First-principles data

alpha-Hg3S2Cl2 in I2_13 / HSE06+D3 / calculated min. direct gap: 3.11 eV / theoretical density: 6.95 g/cm3 / decomposition energy (negative if stable): -50 meV atom⁻¹ [lab value: optical gap 3.2 eV, density 6.9 g/cm³ (α (corderoite), body-centred cubic, from X-ray cell)]
calcium iridium silicide Ca2Ir2Si in Immm / DFT-r2SCAN / formation energy: -0.74 eV per atom
titanium iron cobalt arsenide Ti3Fe2CoAs3 in Amm2 / DFT-r2SCAN / atomic volume: 13.7 Å³ per atom
lead mercury chloride Pb2HgCl6 in P-62m / r²SCAN+rVV10 / magnetic moment per atom: 0.00 Bohr magnetons per atom
pyrite-type OsSe2 / DFT-PBE / theoretical density: 10.66 g/cm3 / decomposition energy (negative if stable): -169 meV atom⁻¹ / atomization energy per atom: 4.72 eV per atom / density of states at the Fermi level: 0.05 per eV per atom [lab value: cohesive energy 4.42 eV per atom (heats of formation)]
Si2SbH7 in Pmn2_1 / r²SCAN+D4 / theoretical density: 2.02 g/cm3 / decomposition energy (negative if stable): 74 meV atom⁻¹
manganese iron oxide MnFe2O4 in Imma / r²SCAN+U / formation energy: -1.68 eV per atom [lab value: MnFe2O4 (cubic, Fd-3m): formation enthalpy -1226 kJ/mol (298 K)]
La5SbSe4 in I4/mmm / DFT-PBE / magnetic moment per atom: 0.00 Bohr magnetons per atom
sodium nickel oxide NaNi3O6 in P-31m / DFT-r2SCAN / atomic volume: 11.6 Å³ per atom
rubidium neptunium fluoride Rb2NpF6 in Cmcm / DFT-r2SCAN / theoretical density: 5.52 g/cm3 / decomposition energy (negative if stable): -37 meV atom⁻¹ / atomization energy per atom: 4.87 eV per atom
hafnium sulfide Hf2S in P6_3/mmc, no spin / HSE06+D3 / theoretical density: 11.56 g/cm3 [lab value: Hf2S (P63/mmc): density 11 g/cm³ (x-ray)]
CsMn2SbS in I4mm / r²SCAN+rVV10 / theoretical density: 4.86 g/cm3 / decomposition energy (negative if stable): -18 meV atom⁻¹ / atomization energy per atom: 3.55 eV per atom
Dy2ScS3 in I4/mmm / DFT-r2SCAN / atomic volume: 19.9 Å³ per atom
alpha-HIO3 / DFT-HSE06 / calculated min. direct gap: 4.60 eV
lithium silver oxide Li2AgO2 in Immm / DFT-r2SCAN / magnetic moment per atom: 0.00 Bohr magnetons per atom
beryllium chromium oxide BeCrO3 in Pnma / r²SCAN+U / atomic volume: 8.7 Å³ per atom
Li2SeCl6 in P4_2/mnm / r²SCAN+rVV10 / magnetic moment per atom: 0.00 Bohr magnetons per atom
Mn-Rh-Au compound Mn2RhAu in I4/mmm / DFT-r2SCAN / theoretical density: 11.45 g/cm3 / decomposition energy (negative if stable): -55 meV atom⁻¹ / atomization energy per atom: 4.27 eV per atom / density of states at the Fermi level: 0.10 per eV per atom
manganese fluoride MnF4 in I4_1md / r²SCANh / atomic volume: 11.3 Å³ per atom
BaY3H5 in P4/nmm / DFT-r2SCAN / theoretical density: 4.24 g/cm3 / decomposition energy (negative if stable): 46 meV atom⁻¹ / atomization energy per atom: 3.52 eV per atom / density of states at the Fermi level: 0.38 per eV per atom
calcium zinc silicide CaZnSi in P6_3/mmc / DFT-PBE / theoretical density: 3.47 g/cm3 / decomposition energy (negative if stable): -53 meV atom⁻¹ / atomization energy per atom: 2.98 eV per atom / density of states at the Fermi level: 0.17 per eV per atom
ZrBBi in P-3m1 / r²SCAN+rVV10 / theoretical density: 8.92 g/cm3 / atomization energy per atom: 5.60 eV per atom / density of states at the Fermi level: 0.244 per eV per atom
La-Ga compound LaGa2 in P6/mmm / DFT-PBE / formation energy: -0.70 eV per atom [lab value: formation enthalpy -208 kJ/mol (give or take 0.025, by direct synthesis calorimetry)]
cobalt gallium sulfide CoGaS3 in Cmc2_1 / r²SCAN+rVV10 / highest magnetic moment on any atom: 2.10 μ_B / μ0M: 0.00 T / E(lowest non-FM order) − E(FM): -292 meV per magnetic atom